Computed values

With hybrid DFT (HSE06), we obtain for a neutral O vacancy (site 9 of 12) in BaPdI4O12 (space group P1) (36-atom cell) a computed largest energy gap near the Fermi level of 2.964 eV and a computed ε(lowest unoccupied) − ε(highest occupied) of 2.964 eV. Experimentally, undoped BaPdI4O12 (P1) has a band gap of 1.97 eV (UV-vis diffuse reflectance).